According to PBE, cobalt gallate (space group I4_1/amd) has a maximum site-projected spin moment of 2.538 Bohr magnetons.
According to r2SCAN+rVV10, a neutral Mo vacancy defect in ordered W0.5Mo0.5S2 (space group P-3m1) (48 atoms per supercell) (remark: doubtful) has a total spin moment m_s of the cell of 2 Bohr magnetons and a maximum site-projected spin moment of 0.209 Bohr magnetons.
According to PBEsol, a (100) film of TaW (about 8 Å thick, with Ti for the outermost Ta) has a workfunction of 3.83 eV.
According to revPBE, SnSi5 (11-20) (space group P3m1) (H-terminated 4.0 Å slab) has an electron affinity χ of 2.85 eV.
According to r2SCAN, a 2D sheet of ordered Zr0.5Ti0.5Se2 (space group P2/m) (thickness of 4 layers) (remark: doubtful) has a workfunction of 5.45 eV.
According to PBEsol+D3, Pb at the Ga position in a sheet of ordered In0.5Ga0.5Te (1 in every 9 substituted) (remark: doubtful) has a total spin moment m_s of the cell of 0.499 Bohr magnetons and a maximum site-projected spin moment of 0.094 Bohr magnetons.
According to vdW-DF-cx, the (100) surface of Al5P4As (space group Imm2) (7.8 Å film) has a calculated electronic band gap of 1.40 eV.
According to PBE+rVV10L, zirconium(III) nitride (10-10) (space group P6_3/mmc) (film thickness 11.0 Å) has a mean density of states in a window of roughly ±0.2 eV centred on E_F of 0.410 states/eV per atom.
According to PBE, Si at the N position in Ga4P3N (space group P-43m) (1 in every 4 substituted) has an a of 5.332 Å, an average of the 4 shortest interatomic distances from the doping site of 2.420 Å and a change in cell volume per atom of 3.722 %.
Experimentally, undoped HfO2 (monoclinic, P21/c) has a band gap of 5.7 eV. At the PBEsol level, neutral H at an interstitial site in monoclinic hafnium(IV) oxide (space group P2_1/c) (24 atoms per supercell) shows a calculated max. energy gap near E_F of 4.074 eV and a calculated gap between the highest occupied and lowest unoccupied levels of 0.000 eV.
At the LDA level, neutral H at an interstitial site in ordered Ge0.5Si2.5N4 (space group Pm) (28-atom supercell, referenced to the pure elements) (remark: doubtful: it includes the strain energy of another functional's geometry) shows a formation enthalpy of 2.48 eV.
At the PBE level, InGa2As3 (1 0 0) (space group I-4m2) (film thickness 6.2 Å) shows a calculated electronic band gap of 0.33 eV.
According to PBE, a sheet of TiPtS3Te has a calculated electronic band gap of 0.00 eV.
At the HSE06 level, Cu at the Pd position in Cs4PdPtC4 (space group P-3m1) (1 in every 4 substituted) shows a calculated max. energy gap near E_F of 1.547 eV, a calculated gap between the highest occupied and lowest unoccupied levels of 0.000 eV and a maximum site-projected spin moment of 0.031 Bohr magnetons.
At the PBEsol level, Al2InF9 (space group P-3m1) shows an electron band mass of 0.61 mₑ.
When CdI2 (P63mc) is measured, the smallest direct gap is 3.8 eV (at an unstated temperature, by optical reflectivity, on a single crystal). At the PBE+D3(BJ) level, 2H-CdI2 (space group P-3m1) shows a calculated direct gap E_g,dir of 2.578 eV.
According to vdW-DF-C09, ordered Si1.5Ge0.5C (space group C2) has a mean density of states in a window of roughly ±0.4 eV centred on E_F of 0.192 states/eV per atom.
At the GFN1-xTB (tight binding) level, AlB3N2P2 (space group P21/m) shows an atomic volume of 13.0 Å³/atom.
According to PET-OMat-S (machine-learned potential), RbFeCl3 (10-10) (space group P6_3/mmc) (film thickness 12.2 Å) has a surface energy of 0.06 J/m2.
According to PBE, a neutral Os-on-Sb antisite defect in EuOs4Sb12 (space group Im-3) (34 atoms per supercell) (remark: doubtful) has a mean density of states in a window of roughly ±0.4 eV centred on E_F of 0.431 states/eV per atom and a spin polarization near the Fermi level of 41.38 %.
Measurements on AlH3 (R-3c) find an optical gap of 3.72 eV (powder, UV-vis diffuse reflectance absorption edge). At the PBE level, aluminum trihydride (space group Pnnm) shows a calculated direct gap E_g,dir of 3.396 eV.
According to PET-OMat-S (machine-learned potential), LaY3Se4 (space group Pm-3m) has a bulk elastic modulus of 72 GPa.
According to PBE, a neutral O vacancy defect (site 2 of 2) in Na5ReO6 (space group C2/m) (36 atoms per supercell) has a total spin moment m_s of the cell of 1.999 Bohr magnetons and a maximum site-projected spin moment of 0.759 Bohr magnetons.
According to r2SCAN, NaLiTaNbO6 (space group R3) has a formation energy of -2.87 eV/atom.
At the PBEsol level, Au at the Mg position in MgFe2SnO6 (space group R3) (1 in every 4 substituted) shows an a of 5.175 Å, a lattice constant c of 13.88 Å, an average of the 6 shortest interatomic distances from the doping site of 2.228 Å and a change in cell volume per atom of 1.847 %.
At the r2SCAN level, a sheet of InS (space group P63/mmc) (3 layers) shows an electron affinity χ of 4.59 eV.
According to TPSS, In3AlB2N6 (space group P31m) has an electron band mass of 0.13 mₑ.
At the PBE level, a 2D sheet of matlockite-type PbFI (thickness of 2 layers) shows an electron affinity χ of 4.11 eV.
According to PBE, a neutral In-on-Sb antisite defect in indium monoantimonide (space group P3m1) (36 atoms per supercell) has a mean outward displacement of first-shell atoms from the defect site of -0.009 Å and a largest displacement of a host atom of 0.067 Å.
According to PBEsol, HfThSi2O8 (space group I-4m2) has an atomic volume of 12.0 Å³/atom.
According to PBE, ordered InP0.5As0.5 (space group Pmm2) has an a of 4.296 Å, a lattice parameter b of 4.297 Å and a lattice constant c of 18.21 Å.
At the PBE level, a 2D sheet of BiSbSeTe2 (remark: doubtful) shows a valence band maximum below the vacuum level of 5.68 eV.